Calculated properties

rubidium iridium oxide (Rb4IrO4) [I4/m, No. 87], (100)-oriented surface, slab thickness = 8.2 Å; r2SCAN meta-GGA (remark: not the ground state); net magnetic moment 0.33 μB per atom
intermetallic VRuCoGa [P4mm, No. 99]; DFT (PBEsol); net magnetic moment 0.25 μB per atom [lab value: VRuCoGa (alloy, Pm-3m): saturation moment per atom = 0.21 μB (5 K, VSM magnetisation isotherm up to 40 kOe)]
manganese aluminum silicide (MnAlSi) [I4mm, No. 107], (110)-oriented surface, slab thickness = 8.5 Å; rVV10; net magnetic moment 0.33 μB per atom
YMnSiN, (100) surface slab, ca. 7 Å thick, in the ordered crystal's own setting, outermost Mn sites occupied by Ni; r2SCAN meta-GGA; net magnetic moment 0.24 μB per atom
PtCoGe, (010) film, about 9 Å thick (on the ordered crystal's own axes), with Ni for the outermost Co; DFT (PBEsol); net magnetic moment 0.01 μB per atom
ScFeSi [P4/nmm], (100) surface, 11.7 Å film; r2SCAN meta-GGA (remark: doubtful); net magnetic moment 0.17 μB per atom
chromium cobalt boride (Cr2CoB2) [P4/mbm, No. 127], (101)-oriented surface, slab thickness = 7.8 Å; r2SCAN+rVV10; net magnetic moment 1.00 μB per atom
intermetallic Fe4Rh5Zn [P4/mmm, No. 123]; r2SCAN+rVV10; net magnetic moment 1.81 μB per atom
intermetallic V3CrPt12 [Im-3m, No. 229]; SCAN+rVV10; net magnetic moment 0.47 μB per atom
L12 Ni3Fe, (311)-oriented surface, slab thickness = 6.3 Å; HSE06 hybrid DFT (remark: doubtful: the run may have ended in a false, metastable or unconverged electronic or spin state); net magnetic moment 1.46 μB per atom
platinum nickel silicide (Pt6Ni5Si) [Cmmm, No. 65], (010)-oriented surface, slab thickness = 11.5 Å; DFT-LDA; net magnetic moment 0.33 μB per atom
intermetallic CrPdAu2 [P4/mmm, No. 123]; optB86b-vdW; net magnetic moment 1.04 μB per atom
lithium manganese chloride (LiMnCl3) [R-3, No. 148]; DFT-LDA; net magnetic moment 1.00 μB per atom
tantalum manganese silicide (TaMn2Si) [Fm-3m, No. 225], (110)-oriented surface, slab thickness = 4.1 Å; DFT (PBEsol); net magnetic moment 0.70 μB per atom
VPt2Si3 [P-4m2]; optPBE-vdW; net magnetic moment 0.13 μB per atom
intermetallic Co4PtNi [Pmm2, No. 25], (110)-oriented surface, slab thickness = 8.2 Å; DFT-LDA; net magnetic moment 1.29 μB per atom